Simulation summary

Q: What does DFT (PBE) give for tetragonal HfGeSi2O8 (I-4m2, No. 119)?
A: The V/N is 10.5 Å^3/atom.

Task: estimate the DFT (PBEsol) result for Nb3AsP2 (Cm) (+3% biaxial strain in the (001) plane).
Answer: V/N 16.6 Å^3/atom

Q: What does PET-OMat-S (machine-learned potential) give for trigonal Ag5Pb2O6 (P-31m, No. 162)?
A: The V/N is 15.8 Å^3/atom.
Measurements on Ag5Pb2O6 (P-31m) find a volume of 15.03 Å³/atom (diffraction).

Task: estimate the DFT (r2SCAN) result for tetragonal Y2PN (P4/mmm, No. 123).
Answer: V/N 19.0 Å^3/atom

Task: estimate the SevenNet-l3i5 (machine-learned potential) result for cubic NaDyPd6O8 (Pm-3, No. 200).
Answer: V/N 12.4 Å^3/atom

Task: estimate the PET-OMat-S (machine-learned potential) result for spinel magnesium chromite (remark: not the ground state).
Answer: V/N 10.9 Å^3/atom
Experimentally, it has a volume of 10.32 Å³/atom (293 K, diffraction).

Task: estimate the DFT (r2SCAN) result for orthorhombic PtAgCuAl (Pmmm, No. 47) (-1.6% uniaxial strain along [010]).
Answer: V/N 14.4 Å^3/atom

Task: estimate the MACE-MPA-0 (machine-learned potential) result for cubic STO (started as Pmmm).
Answer: V/N 12.3 Å^3/atom
In the lab, it shows a volume of 11.91 Å³/atom (diffraction).